Computed values

Hf2ZrCrN4 (space group Pmm2) was studied in hybrid DFT (HSE06), where its maximum local spin moment equals 3.247 μ_B.
In₂GaAlN₄ (space group Cm, No. 8) ((001) biaxial strain, ε = +2.4%) was studied in DFT (PBEsol), where its electron effective mass m* equals 0.10 m₀.
Within MACE-MPA-0+D3(BJ) (machine-learned potential), ordered SnS₁.₅Se₀.₅ (space group P3m1, No. 156) (under an applied pressure of 2 GPa) is found to have a volume per atom of 22 Å^3/atom.
monoclinic BaBiO3 (space group C2/m) was studied in PBE+D4, where its N(E) within ~0.2 eV of E_F equals 0.044 states/eV per atom.
Pb₂ZrSnO₆ (space group P4mm, No. 99) (33% unlike-species pairs, P4mm ordering) was studied in DFT (PBE), where its relative energy vs. I4mm ordering equals 10.96 meV atom⁻¹.
Ga₂AlAs₃ (space group Cm, No. 8) (44% unlike-species pairs, Cm ordering) was studied in GFN1-xTB (tight binding), where its relative energy taking the Cm atomic ordering with 50% unlike-species pairs as zero equals 2.005 meV atom⁻¹.
HgAs₂O₆ (space group P3̄1m, No. 162) was studied in PW91, where its theoretical E_g equals 0.8 eV.
15R-ZnS (space group R3m) (+4.5% shear strain between [11-20] and [1-100]) was studied in Stillinger-Weber (force field), where its elastic strain energy equals 3.010 meV atom⁻¹ and its shearing stress equals 1.197 GPa.
Within DFT (PBEsol), MgLa₂Ni₂ (space group P4/mbm, No. 127) (ε_biax = +2% in the (001) plane, all other strains zero) is found to have an avg. NN distance r_NN of 2.832 Å, a distance from lanthanum to the closest atom in its first coordination shell of 2.969 Å and a maximum first-shell La–neighbour separation r_max of 2.973 Å.
Pt₇NiGe₃Si₅ (space group Pm, No. 6) ((001) biaxial strain, ε = +1.2%) was studied in DFT (PBEsol), where its N(E) within ~0.4 eV of E_F equals 0.273 states/eV per atom, its elastic strain energy equals 3.329 meV atom⁻¹ and its average in-plane stress (σ_xx + σ_yy)/2 (tensile > 0) equals 3.010 GPa.
Within DFT (PBE), WMoO6 (space group P21/m) (remark: doubtful: it includes the strain energy of another functional's geometry) is found to have a ΔH_f of -2.0 eV per atom.
Within DFT (PBE), Fe₂Co₃Pt₃ (space group P4mm, No. 99) is found to have a magnetic moment of 1.4 μ_B/atom.
LuAlGa₂O₆ (space group Cm, No. 8) was studied in MACE-MPA-0 (machine-learned potential) (remark: doubtful), where its volume per atom equals 12 Å^3/atom.
In experiments on Cu2ZnGeSe4 (I-42m) at ambient pressure, the volume is 21.73 Å³/atom (diffraction). Within DFT (PBE), stannite Cu2ZnGeSe4 (space group I-42m) (at 4 GPa) is found to have a volume per atom of 21 Å^3/atom.
When unstrained TiO2 (anatase, I41/amd) is measured, the smallest direct gap is 3.5 eV. titania (space group P3₂21, No. 154) ((112̄0) biaxial strain, ε = +2.4%) was studied in hybrid DFT (HSE06), where its theoretical E_g^dir equals 4.996 eV.
CdMnSSe (space group R3m) (-1% biaxial strain in the (0001) plane) was studied in SevenNet-0 (machine-learned potential), where its volume per atom equals 20 Å^3/atom.
Within PBE+D3(BJ), InBPAs (space group R3m, No. 160) is found to have a stiffness matrix element C33 of 213.9 GPa, a stiffness matrix element C44 of 40.34 GPa, a VRH Poisson's ratio of 0.259, an empirically estimated Vickers hardness of 6.909 GPa, a longitudinal wave velocity of the polycrystalline aggregate of 5.358 km/s and a polycrystalline transverse sound velocity of 3.054 km/s.
ordered Nb₀.₇₅Ta₀.₂₅C (space group R3̄m, No. 166) was studied in PET-OMat-S (machine-learned potential), where its volume per atom equals 11 Å^3/atom.
Experiment gives MnFe2Al (L21) a saturation moment per atom of 0.395 μB (spontaneous magnetisation at 4.2 or 5 K). MnFe₂Al (space group R3̄m, No. 166) was studied in WC, where its magnetic moment equals 0.0 μ_B/atom.
Within MACE-MPA-0+D3(BJ) (machine-learned potential), BAlP₂ (space group P3m1, No. 156) is found to have a volume per atom of 15 Å^3/atom.
Within DFT (PBE), GaAlAsBi (space group Pmm2) (-1% uniaxial strain along [001]) is found to have a maximum first-shell As–neighbour separation r_max of 2.562 Å and a mean transverse normal strain of 0.314 %.
SrCoNiF7 (space group C2) was studied in PBE+U, where its maximum local spin moment equals 3.250 μ_B.
FePd₃Co₃Al (space group P4̄m2, No. 115) was studied in DFT (PBE), where its theoretical E_g equals 0.0 eV.
Within DFT (PBEsol), LiCd₅O₃F₅ (space group R3m, No. 160) ((0001) biaxial strain, ε = -1%) (remark: doubtful) is found to have a hole eff. mass (directional harmonic avg.) of 1.743 m₀.